DFT results

Calculations on GaAlN2 in P3m1 ([0001] axis strained uniaxially by -1.5%) with GGA-PBE yield a volume per atom of 11.1 Å3/atom.
Calculations on TiSiO4 in Cmmm (-0.75% biaxial strain in the (001) plane) with PET-MAD-S 1.6+D3(BJ) (machine-learned potential) yield a volume per atom of 8.9 Å3/atom.
Calculations on Cs2Au2I3Cl3 in Fmm2 ([001] axis strained uniaxially by +1.2%) with PET-OMAD-S+D3(BJ) (machine-learned potential) yield a volume per atom of 32.4 Å3/atom.
With GGA-PBE, we obtain for NiAg2Al5 in Pmm2 a volume per atom of 15.8 Å3/atom.
Calculations on In4P2AsSb in R3m (biaxial ε∥ = -0.8%, (0001) plane) with PBE+D3 yield a volume per atom of 28.9 Å3/atom.
With GFN1-xTB (tight binding), we obtain for W2SSe3 in P-6m2 a volume per atom of 18.3 Å3/atom.
With GGA-PBEsol, we obtain for CuGaCd in Pmmm (biaxial ε∥ = -1.5%, (001) plane) a volume per atom of 17.2 Å3/atom.
With MACE-MPA-0 (machine-learned potential), we obtain for MgZn4O5 in P3m1 (P3m1 order with 20% unlike pairs) a volume per atom of 12.4 Å3/atom.
Calculations on SnS (tin monosulfide) in Imm2 with optB88-vdW yield a volume per atom of 25.7 Å3/atom. Measurements on SnS (Pnma) find a volume of 24.31 Å³/atom (diffraction).
With DFT-LDA, we obtain for Ta2NbW2C5 in C2/m a volume per atom of 10.5 Å3/atom.
Calculations on delafossite copper scandium oxide in R-3m with MACE-MPA-0 (machine-learned potential) yield a volume per atom of 13.1 Å3/atom. In the lab, it shows a volume of 12.75 Å³/atom (diffraction).
With GGA-PBEsol, we obtain for SrInSn in P63/mmc a volume per atom of 30.4 Å3/atom.